DFT results

OFR2 run on C49 zirconium disilicide finished: cell volume per atom = 16.6 Å^3/atom; vs lab value: volume 16.71 Å³/atom (diffraction)
r2SCAN-L run on SrPd2SiP (I4mm) finished: DOS within ~0.2 eV of EF = 0.452 states/eV per atom
HSE06 run on ordered Fr2Se0.5S2.5 (No. 8) finished: computed minimum direct band gap = 2.292 eV
SCAN run on Pt-Pd compound PtPd5 (No. 187) finished: computed bandgap = 0.00 eV
OFR2 run on titanium niobium silicide Ti2NbSi2 (No. 127), ε_[110] = +3%, uniaxial finished: computed bandgap = 0.00 eV
HISS run on lithium potassium bismuth fluoride LiK2BiF6 (No. 148) finished: computed minimum direct band gap = 7.010 eV
DD-r2SCANH run on thallium cadmium indium iodide TlCdInI6 (No. 149) finished: computed bandgap = 2.99 eV
r2SCAN run on barium calcium phosphide BaCa2P2 (No. 164) finished: computed minimum direct band gap = 1.823 eV
WC run on CuIn (P6/mmm) finished: DOS within ~0.2 eV of EF = 0.341 states/eV per atom
PBEsol run on CuAlO2 (Pna21) finished: minimum optical phonon frequency ω_min at the Γ point (imaginary modes negative) = 67.13 1/cm
r2SCAN run on AsGeNi2Y (No. 107) finished: calculated density = 7.419 g/cm3, mean nearest-neighbour (NN) spacing = 2.486 Å, a-axis lattice constant = 4.015 Å, unit-cell parameter c = 9.825 Å, mean bond length between the As site and its 5 nearest neighbours = 2.380 Å
HSE06 run on Li-Ni compound LiNi7 (No. 225), constrained to the PtNi7 lattice finished: DOS within ~0.2 eV of EF = 0.204 states/eV per atom, DOS spin polarization near EF = 7.05 %, maximum site-projected spin moment = 1.096 μ_B
MACE-MPA-0 (machine-learned potential) run on BGa2InN4 (No. 6) (remark: without LO-TO splitting) finished: highest Γ-point phonon frequency = 871 1/cm
r2SCAN run on MgH4O2Br2 (C2/m) finished: cell volume per atom = 15.9 Å^3/atom
PBEsol run on copper aluminum sulfide (No. 115), pressurized to 3 GPa finished: minimum optical phonon frequency ω_min at the Γ point (imaginary modes negative) = 95.32 1/cm, average κL at room temperature = 11.97 W m-1 K-1, κL perpendicular to c at room temperature = 12.87 W m-1 K-1, c-axis κ_lat at room temperature = 10.19 W m-1 K-1, average κL at room temperature (isotopically pure) = 12.09 W m-1 K-1
PBEsol run on cobalt aluminum silicide Co2Al2Si (No. 164), +2% strain along [0001], no Poisson relaxation finished: minimum optical phonon frequency ω_min at the Γ point (imaginary modes negative) = 222.3 1/cm
PET-OMat-S (machine-learned potential) run on strontium copper iridium germanide SrCuIrGe2 (No. 119) finished: minimum optical phonon frequency ω_min at the Γ point (imaginary modes negative) = 60.31 1/cm
LDA run on lead tin sulfide PbSnS2 (No. 59), constrained to the PbSnSe2 lattice finished: computed bandgap = 0.31 eV; vs lab value: unstrained PbSnS2 (Pnma): optical gap 1.05 eV
HISS run on alpha-zinc pyrovanadate finished: computed minimum direct band gap = 4.806 eV
PBEsol run on titanium tantalum vanadium carbide TiTa2V3C3 (No. 156) finished: cell volume per atom = 12.0 Å^3/atom
HSE06 run on Cd3PbSe2Te2 (No. 8) finished: computed bandgap = 0.00 eV
HSE06 run on HfMo2Si2C5 (P3m1), on the lattice of TiMo2Si2C5 finished: computed bandgap = 0.00 eV
DD-r2SCANH+SOC run on Li2Ga2Se3Te (C2), +2% biaxial strain in the (010) plane finished: computed minimum direct band gap = 3.209 eV
SCAN+rVV10 run on In2S2SeTeZn (No. 1) finished: harmonic average of the effective mass of holes over crystal directions = 0.304 m0
r2SCAN run on yttrium nickel zinc silicide Y2NiZnSi2 (No. 25), pressurized to 2.5 GPa finished: a-axis lattice constant = 3.977 Å, b = 4.022 Å, unit-cell parameter c = 6.938 Å, calculated density = 5.358 g/cm3, mean nearest-neighbour (NN) spacing = 2.514 Å, minimum first-shell distance around Zn = 2.353 Å
PET-MAD-S 1.6 (machine-learned potential) run on radium aluminum hydride RaAl2H6 (No. 160) (remark: without LO-TO splitting) finished: highest Γ-point phonon frequency = 1761 1/cm
PET-MAD-S 1.6 (machine-learned potential) run on Mg-Zn-Bi compound Mg2ZnBi2 (No. 156) finished: cell volume per atom = 26.5 Å^3/atom
r2SCAN run on cesium bismuth sulfide CsBiS2 (No. 160) finished: θD from elastic constants = 207.5 K
evGW0@r2SCAN run on ordered Mg0.25Zn0.75Te (No. 215) finished: computed bandgap = 2.70 eV; vs lab value: Mg0.25Zn0.75Te (alloy, F-43m): band gap 2.4 eV (UV-vis-NIR transmittance)
DD-r2SCANH run on BN2Na2Rb (No. 139), constrained to the KNa2BN2 lattice finished: computed minimum direct band gap = 5.279 eV
rVV10 run on tin titanium telluride Sn2TiTe6 (No. 164) finished: elastic stiffness constant C33 = 39.66 GPa, elastic stiffness constant C44 = 6.96 GPa, VRH Poisson's ratio = 0.351
rigid-ion Morse (force field) run on GeO8Si2Ti (No. 71), -1.6% (001) biaxial strain finished: cell volume per atom = 8.9 Å^3/atom